{"formula": "tetragonal AlGa2PAs2", "sg": "No. 119", "xc": "DFT (PBEsol)", "calculated band gap [eV]": 1.3}
{"formula": "tetragonal CaO2", "sg": "I4/mmm", "xc": "HSE06 hybrid DFT", "calculated band gap [eV]": 5.0}
{"formula": "cubic CdRbBr3", "sg": "No. 221", "xc": "WC", "calculated band gap [eV]": 0.6}
{"formula": "zinc-blende GaSb", "sg": "F-43m", "xc": "PBE+SOC", "calculated band gap [eV]": 0.0, "measured": "band gap 0.7 eV (zincblende, 300 K)"}
{"formula": "α-GeTe", "case": "(11-20) plane strained biaxially by -1.5%, remaining dimensions unchanged", "xc": "DFT (PBEsol)", "calculated band gap [eV]": 0.2, "measured": "unstrained GeTe (R3m): optical gap 0.5 eV"}
{"formula": "monoclinic InScN2", "sg": "No. 12", "xc": "DFT-LDA", "calculated band gap [eV]": 1.4}
{"formula": "tetragonal NbCs3O8", "sg": "No. 121", "xc": "WC", "calculated band gap [eV]": 2.9}
{"formula": "Sn2SSe3", "case": "sheet", "xc": "HSE06@PBE", "calculated band gap [eV]": 1.5}